DFT results

| crystal | symmetry | system | functional | result | lab value |
|---|---|---|---|---|---|
| C$_{14}$H$_{24}$Sn$_{2}$ | C2/m, monoclinic | - | HSE06+D3 | calculated smallest direct gap 5.770 eV; hole mass (harmonic mean over directions) 2.523 m_e | - |
| Sr6TeS4Se | C2/m | at 0.5 GPa | SCAN | calculated smallest direct gap 2.829 eV | - |
| carbon dioxide | Pbcn, orthorhombic | - | evGW@r2SCAN | calculated smallest direct gap 11.62 eV | - |
| C$_{14}$H$_{14}$N$_{4}$O$_{6}$ | P$\bar{1}$, triclinic | - | HSE06+D3 | calculated smallest direct gap 3.602 eV | - |
| Cd$_{4}$Zn$_{2}$Se$_{5}$Te | P3m1, trigonal | - | PBE0 | calculated smallest direct gap 1.409 eV | - |
| NaSc2SbO6 | R3 | on the lattice of NaSc2BiO6 | DD-r2SCANH | calculated smallest direct gap 5.966 eV | - |
| C16H11IO | P1 | - | HSE06+D3 | calculated smallest direct gap 3.032 eV | - |
| Ta2O5 | C2/m | -2.25% biaxial strain in the (010) plane, other dimensions held | DD-RSH-CAM | calculated smallest direct gap 6.467 eV | unstrained Ta2O5 (Amm2): band gap = 4.0 eV (powder, diffuse reflectance) |